compound & space group & case & functional & remark & atomic volume [A^3/atom] & experimental value \\
\hline
rock-salt scandium monoarsenide & - & - & PBE & - & 20.6 & volume = 20.39 Å³/atom (diffraction) \\
O$_6$Pb$_2$SnTi & Pmm2 & +1% uniaxial strain parallel to [100] & PBE & - & 13.8 & - \\
CsCl-type cobalt monosilicide & - & - & PBE & - & 10.9 & - \\
AsGa$_2$N & Cm & - & PET-MAD-S 1.6 (machine-learned potential) & - & 16.4 & - \\
α-Bi$_2$O$_5$Se & - & biaxially strained by +1.6% in the (001) plane & PBE+D3(BJ) & - & 16.5 & unstrained Bi2O5Se (Aem2): volume = 15.91 Å³/atom (293 K, diffraction) \\
eta2-AlCu & - & initial symmetry C2/m & r²SCAN & - & 13.7 & volume = 14.03 Å³/atom (diffraction) \\
ordered InTe$_{0.5}$Se$_{0.5}$ & R3m & pressure: 2 GPa & PBE+D3(BJ) & - & 30.0 & - \\
ordered In$_{0.375}$Ga$_{0.625}$N & Pm & biaxially strained by +1.5% in the (001) plane & GFN1-xTB (tight binding) & - & 14.6 & - \\
I$_6$K$_2$PbSn & P4/mmm & - & r2SCAN+rVV10 & - & 48.0 & - \\
Ag$_3$Rb$_5$ & P3m1 & - & PET-OMat-S (machine-learned potential) & - & 59.0 & - \\
pyrite-type SnO2 & Pa-3 & - & PET-OMat-S+D3(BJ) (machine-learned potential) & - & 11.4 & SnO2 (P42/mnm): volume = 11.92 Å³/atom (diffraction) \\
AuPt$_3$ & Pm$\bar{3}$m & - & LDA & - & 15.2 & - \\
FeNi$_6$Pt & Cmcm & - & PBEsol & - & 11.2 & - \\
CsH$_6$KO$_6$Sn & R3 & biaxially strained by +1% in the (0001) plane & r²SCAN & - & 11.7 & - \\
Ho$_2$FeSe$_4$ & Fd$\bar{3}$m & - & PBE & - & 26.8 & - \\
ordered GaP$_{0.5}$Sb$_{0.5}$ & R3m & biaxially strained by -3.6% in the (11$\bar{2}$0) plane & PET-MAD-S 1.6 (machine-learned potential) & - & 23.2 & - \\
TiO2 & P42/nmc & - & PBEsol & - & 9.7 & TiO2 (P42/mnm): volume = 10.41 Å³/atom (diffraction) \\
CoFeNiTi & P4mm & - & SevenNet-0 (machine-learned potential) & - & 12.3 & - \\
GeTe & P63mc & - & rVV10 & - & 35.7 & GeTe (Fm-3m): volume = 27.27 Å³/atom (diffraction) \\
Na$_2$O$_{11}$Sb$_4$ & R$\bar{3}$c & biaxially strained by +2% in the (10$\bar{1}$0) plane & PBEsol & - & 12.3 & - \\
GeO$_5$W & I4mm & - & PET-OMat-S (machine-learned potential) & - & 16.7 & - \\
O$_6$SnSr$_2$Ti & P4/mmm & pressure: 2.5 GPa & rigid-ion Morse (force field) & - & 12.6 & - \\
cubic perovskite lead hafnium oxide & - & pressure: 3 GPa & PBE & - & 14.0 & PbHfO3 (Pbam) at ambient pressure: volume = 14.12 Å³/atom (diffraction) \\
ordered In$_{0.5}$Ga$_{0.5}$P & P3m1 & - & LDA & - & 22.2 & - \\
As$_2$Na$_3$Sc & Cmmm & pressure: 8 GPa & PET-MAD-S 1.6 (machine-learned potential) & doubtful: it relaxed to a cell whose proportions differ from the given one's by over 8% & 24.4 & - \\
Si$_4$TaTi & Pmma & - & LDA & - & 14.1 & - \\
ReMo$_{2}$TiS$_{8}$ & Imm2 & - & GFN1-xTB (tight binding) & doubtful: it relaxed to a cell whose proportions differ from the given one's by over 8% & 17.1 & - \\
BaHf$_2$O$_6$Pb & P4/mmm & biaxially strained by -2.4% in the (001) plane & r2SCAN+SOC & - & 13.8 & - \\
Al2Sc2InGa2N7 & Imm2 & - & PET-OMAD-S (machine-learned potential) & - & 10.2 & - \\
iron monosilicide & P6$_3$/mmc & wurtzite starting geometry & SevenNet-l3i5 (machine-learned potential) & - & 13.5 & - \\
AuSn$_4$ & Ccce & - & LDA & - & 24.2 & AuSn4 (Aea2): volume = 24.84 Å³/atom (diffraction) \\
ordered Ge$_{0.5}$Si$_{0.5}$O$_2$ & P321 & - & CHGNet 0.3.0 (machine-learned potential) & - & 17.0 & - \\